{"formula": "triclinic PdV2O6", "sg": "P-1", "case": "using the CuV2O6 cell parameters", "xc": "r2SCAN", "remark": "without LO-TO splitting", "top zone-centre optical mode [cm⁻¹]": 930}
{"formula": "cubic Ba2SrMoO6", "sg": "Fm-3m", "xc": "PET-MAD-S 1.6+D3(BJ) (machine-learned potential)", "remark": "without LO-TO splitting", "top zone-centre optical mode [cm⁻¹]": 949}
{"formula": "KNa2Cu3P2", "sg": "R-3m", "xc": "r2SCAN", "remark": "without LO-TO splitting", "top zone-centre optical mode [cm⁻¹]": 386}
{"formula": "monoclinic carborundum (SiC)", "sg": "C2/m", "case": "-3.6% axial strain in the [100] direction", "xc": "PET-OMat-S (machine-learned potential)", "remark": "without LO-TO splitting", "top zone-centre optical mode [cm⁻¹]": 1013, "measured": "unstrained SiC (3C (zinc blende), F-43m): highest zone-centre phonon = 797.5 cm⁻¹ (292 K, FTIR reflectance)"}
{"formula": "tetragonal RuRh2Pt", "sg": "I-4m2", "case": "+0.5% axial strain in the [001] direction", "xc": "r2SCAN", "remark": "without LO-TO splitting", "top zone-centre optical mode [cm⁻¹]": 213}
{"formula": "cubic Pd7Ga", "sg": "Fm-3m", "case": "using the Pd7Sn cell parameters", "xc": "MACE-MPA-0 (machine-learned potential)", "remark": "without LO-TO splitting", "top zone-centre optical mode [cm⁻¹]": 198}
{"formula": "tetragonal LuZrTi2P2", "sg": "I4mm", "case": "under biaxial strain of +1.5% in the (001) plane", "xc": "r2SCAN", "remark": "without LO-TO splitting", "top zone-centre optical mode [cm⁻¹]": 339}
{"formula": "trigonal RbLiZnF6", "sg": "P312", "case": "using the RbLiHgF6 cell parameters", "xc": "HSE03", "remark": "without LO-TO splitting", "top zone-centre optical mode [cm⁻¹]": 447}
{"formula": "rhombohedral InGa3AsSb3", "sg": "R3m", "case": "under biaxial strain of -3% in the (0001) plane", "xc": "r2SCAN", "remark": "without LO-TO splitting", "top zone-centre optical mode [cm⁻¹]": 254}
{"formula": "A15 V3Sn", "case": "under biaxial strain of +0.5% in the (001) plane", "xc": "PBEsol", "remark": "without LO-TO splitting", "top zone-centre optical mode [cm⁻¹]": 267}
{"formula": "tetragonal ScHfCuZn", "sg": "P4mm", "xc": "PET-OMAD-S (machine-learned potential)", "remark": "without LO-TO splitting", "top zone-centre optical mode [cm⁻¹]": 217}
{"formula": "monoclinic YNi3ZnAl", "sg": "P2/m", "xc": "MACE-MPA-0 (machine-learned potential)", "remark": "without LO-TO splitting", "top zone-centre optical mode [cm⁻¹]": 345}
{"formula": "ZrTaNb", "sg": "I4mm", "xc": "PET-OMat-S (machine-learned potential)", "remark": "without LO-TO splitting", "top zone-centre optical mode [cm⁻¹]": 191}
{"formula": "monoclinic K2PbHfTe4", "sg": "P2/m", "xc": "AM05", "remark": "without LO-TO splitting", "top zone-centre optical mode [cm⁻¹]": 146}
{"formula": "rhombohedral LiClF6", "sg": "R-3", "xc": "HSE06", "remark": "doubtful: it relaxed to a cell whose proportions differ from the given one's by over 8%; without LO-TO splitting", "top zone-centre optical mode [cm⁻¹]": 665}
{"formula": "trigonal CdPbTeO6", "sg": "P312", "case": "using the CdSnTeO6 cell parameters", "xc": "MACE-MPA-0 (machine-learned potential)", "remark": "without LO-TO splitting", "top zone-centre optical mode [cm⁻¹]": 653}
{"formula": "rhombohedral NaRhCl6", "sg": "R-3", "xc": "r2SCAN", "remark": "without LO-TO splitting", "top zone-centre optical mode [cm⁻¹]": 334}
{"formula": "monoclinic MgOF", "sg": "C2/m", "xc": "PBEsol", "remark": "without LO-TO splitting", "top zone-centre optical mode [cm⁻¹]": 978}
{"formula": "tetragonal Fe2Ni3Pd", "sg": "P4/mmm", "xc": "EAM (force field)", "remark": "doubtful: it relaxed to a cell whose proportions differ from the given one's by over 8%; without LO-TO splitting", "top zone-centre optical mode [cm⁻¹]": 298}
{"formula": "tetragonal BaAuGa2Si", "sg": "I4mm", "xc": "PET-OMat-S (machine-learned potential)", "remark": "without LO-TO splitting", "top zone-centre optical mode [cm⁻¹]": 256}
{"formula": "orthorhombic BaPbLu4O8", "sg": "Amm2", "case": "under biaxial strain of +3% in the (001) plane", "xc": "PBEsol", "remark": "without LO-TO splitting", "top zone-centre optical mode [cm⁻¹]": 540}
{"formula": "MgPt2Ni", "sg": "Cmmm", "xc": "PBEsol", "remark": "without LO-TO splitting", "top zone-centre optical mode [cm⁻¹]": 340}
{"formula": "Cs2ZnCl2Br2", "sg": "I4/mmm", "xc": "LDA", "remark": "without LO-TO splitting", "top zone-centre optical mode [cm⁻¹]": 187}
{"formula": "orthorhombic Ti2GaGe3", "sg": "Amm2", "case": "+2.4% (001) biaxial strain, out-of-plane dimension fixed", "xc": "r2SCAN", "remark": "without LO-TO splitting", "top zone-centre optical mode [cm⁻¹]": 268}